First-principles data

When In2Ga3As2Sb3 (R3m) is calculated with r²SCAN, the energy of formation is -0.26 eV/atom.
When LuGa2Ge2 (I4/mmm) is calculated with r²SCAN, the energy of formation is -0.12 eV/atom.
In the lab, WN (P-6m2) shows a volume of 10.23 Å³/atom (diffraction). When delta-WN (P-6m2) is calculated with LDA, the volume is 9.8 Å³/atom.
We ran r²SCAN on ScRhZn4 (F-43m) (uniaxially strained by -1.2% along [001]) and found that its lowest optical phonon at the zone centre (negative if imaginary) is 97.20 cm⁻¹.
When Ba2PbSnO6 (C2/m) is calculated with GGA-PBEsol, the energy of formation is -2.04 eV/atom.
We ran B3PW91 on GeHfO3 (R3m) and found that its calculated smallest direct gap is 5.225 eV.
We ran r²SCAN on TlPF6 (thallium hexafluorophosphate) (R-3) (same cell size and shape as TlAsF6) (remark: without LO-TO splitting) and found that its top optical phonon is 793 cm-1.
When TaIrCu2 (I4/mmm) is calculated with SCAN, the energy of formation is -0.23 eV/atom.
When Zr5NbN6 (P-6m2) is calculated with GGA-PBEsol, the bulk modulus is 275 GPa.
We ran GGA-PBEsol on Cd2Si2As3N (C2) and found that its volume is 20.0 Å³/atom.
We ran GGA-PBEsol on Ba2OsBiO6 (R-3) (at 1.5 GPa) (remark: not the ground state) and found that its lowest optical phonon at the zone centre (negative if imaginary) is 43.82 cm⁻¹.
We ran r²SCAN+SOC on LuPtP (Amm2) and found that its density of states within about 0.4 eV of the Fermi level is 0.335 states/eV per atom.
We ran BLYP on Zr2Nb4C3 (P-3m1) (remark: doubtful: it includes the strain energy of another functional's geometry) and found that its energy of formation is -0.55 eV/atom.
We ran GGA-PBEsol on RbKNa2SeS (Imm2) (remark: doubtful) and found that its hole mass (harmonic mean over directions) is 1.280 m_e.
When ScAlO3 (Pnma) is measured, the transverse speed of sound is 4.86 km/s (polycrystal, bulk density 4.15 g/cm3). When ScAlO3 (perovskite, Pnma) is measured, the shear modulus is 140 GPa (isotropic aggregate value) and the longitudinal speed of sound is 10.08 km/s (isotropic aggregate value). We ran GGA-PBEsol on ScAlO3 (P21/m) and found that its shear modulus (Hill average) is 72.76 GPa, its Young's modulus (Hill average) is 188.6 GPa, its Poisson's ratio (Hill average) is 0.296, its longitudinal speed of sound in a polycrystal is 8.627 km/s and its transverse speed of sound in a polycrystal is 4.644 km/s.
We ran r²SCAN+D3(BJ)-ATM on SrLuAgSe3 (Cmcm) and found that its mean electron mass is 0.61 m_e.
When V4Se5S3 (Cm) is calculated with PBEsol+DMFT, the calculated band gap is 0.00 eV.
When VS2 (vanadium disulfide) (R3m) (uniaxially strained by -1.2% along [1-100]) is calculated with rVV10, the density of states within about 0.2 eV of the Fermi level is 0.477 states/eV per atom, the mean Fermi velocity is 1.612 10⁵ m/s, the spin polarisation near the Fermi level is -59.94 %, the largest spin moment on one atom is 0.776 μB, the energy relative to the unstrained cell is 1.129 meV/atom and the uniaxial stress, positive in tension is -1.795 GPa.
We ran GFN1-xTB (tight binding) on GaAl5PAs5 (P3m1) (biaxial ε_∥ = -1.2%, (0001) plane) and found that its volume is 21.5 Å³/atom.
When KAgSnF6 (P312) is calculated with LDA, the mean electronic relative permittivity is 2.117 and the long-wavelength refractive index (mean over directions) is 1.455.
When NiGa2Se4 (P-42m) is calculated with GGA-PBEsol, the lowest optical phonon at the zone centre (negative if imaginary) is 68.01 cm⁻¹.
When BaPdSn2 (R-3m) is calculated with LDA, the lowest optical phonon at the zone centre (negative if imaginary) is 80.94 cm⁻¹.
We ran HSE on RuCuAl4 (P4/mcc) (remark: doubtful) and found that its energy of formation is -0.30 eV/atom.
When Lu2S2Te (Immm) is calculated with GGA-PBEsol, the lowest optical phonon at the zone centre (negative if imaginary) is 34.36 cm⁻¹, the mean electronic relative permittivity is 7.776 and the long-wavelength refractive index (mean over directions) is 2.788.
When MgVO3 (Cmcm) (biaxial ε_∥ = +1.6%, (100) plane) is calculated with GGA-PBEsol (remark: without LO-TO splitting), the top optical phonon is 954 cm-1.
We ran GFN1-xTB (tight binding) on TiNbSe4 (P2/m) (biaxial ε_∥ = -2%, (001) plane) (remark: doubtful: the cell isn't fully relaxed) and found that its density of states within about 0.2 eV of the Fermi level is 1.503 states/eV per atom, its energy relative to the unstrained cell is 19.68 meV/atom and its mean in-plane stress, positive in tension is 3.742 GPa.
When VPdNi2Ge2 (P4mm) (at 5 GPa) is calculated with r²SCAN+SOC, the volume is 13.0 Å³/atom.
When K2YSbTe4 (P2/m) is calculated with HSE, the calculated smallest direct gap is 1.804 eV.
When Heusler LuCu2In (Fm-3m) is calculated with r²SCAN+SOC, the density of states within about 0.2 eV of the Fermi level is 0.316 states/eV per atom and the mean Fermi velocity is 7.426 10⁵ m/s.
We ran LDA on ordered Rb0.75K0.25H (Pm-3m) and found that its volume is 23.4 Å³/atom.
When V3Ag (Pm-3n) is calculated with GGA-PBEsol, the density is 7.785 g/cm³, the mean distance to the nearest neighbour is 2.475 Å, the lattice constant a is 4.809 Å and the mean distance from the Ag site to its 12 nearest neighbours is 2.688 Å.
We ran GGA-PBEsol on Cs2Rb2K3NaS4 (Fmm2) and found that its longitudinal speed of sound in a polycrystal is 3.034 km/s, its transverse speed of sound in a polycrystal is 1.617 km/s and its elastic Debye temperature is 168.3 K.